orthorhombic LiCl·H2O in Pmma, #51 by r2SCAN+D4 -> ΔH_f -1.50 eV/atom [expt.: LiH2ClO (Cmcm): formation enthalpy -712.5 kJ/mol (powder, 298.15 K, National Bureau of Standards evaluation of thermochemical measurements)]
NbTeSe in Pmmn by r2SCAN+D4 -> ΔH_f -0.77 eV/atom